DFT results

| Crystal | Space group | System | Theory | Computed lowest direct band-gap energy E_dir [eV] | measured |
|---|---|---|---|---|---|
| cubic barium zirconate | Pm-3m | ε_biax = -3% in the (001) plane | AM05 | 3.218 | unstrained BaZrO3 (cubic perovskite, Pm-3m): smallest direct gap = 4.89 eV (UV-visible transmittance) |
| Al2 N4 Sc1 Y1 | Pmm2 | ε_biax = -3% in the (001) plane | HSE03 | 1.499 | - |